compound; space group; system; experimental value; method; remark; calculated energy band gap [eV]
(10-10)-oriented Pd6Ca2Sb3 surface; #189; t_film = 6.6 Å; -; PBEsol; -; 0.00
CaRh3Ge2; P6/mmm; -; -; HSE06; -; 0.00
SnPd2Sc2; #127; -; -; rVV10; -; 0.00
(11-20)-oriented AlLaSi2 surface; #164; t_film = 4.2 Å; -; r²SCAN+SOC; -; 0.00
Hg2Zn2SeTe3; P3m1; -; -; HSEsol; -; 0.21
TlMoOCl4; #5; nanosheet, 2-layer-thick film; -; HSE06; -; 1.92
Pb2AcNaSeS3; #44; -; -; HSE06; -; 1.75
(100)-oriented Cu5CsSe3 surface; #51; t_film = 19.8 Å; bulk Cu5CsSe3 (Pmma): band gap 1.4 eV (optical absorption); HSE06; -; 0.78
(001)-oriented Ag8AuPt2 surface; #12; t_film = 12.2 Å; -; HSEsol; -; 0.00
(100)-oriented ordered Ga0.6Al0.4As0.4Sb0.6 surface; #119; t_film = 4.2 Å; -; PBEsol+D3(BJ); doubtful: the cells may differ in a second way, such as a distortion that only some of them made, so their differences needn't come from the stated change; 1.05
(100)-oriented In3PAs2 surface; #44; t_film = 6.4 Å; bulk In3PAs2 (alloy, F-43m): band gap 0.7 eV (0 K, transmission edge and photoluminescence); HSE06; -; 1.12
(110)-oriented ordered Rb0.5K0.5Br0.5I0.5 surface; #123; t_film = 13.8 Å; -; HSE06+D3(BJ); -; 5.08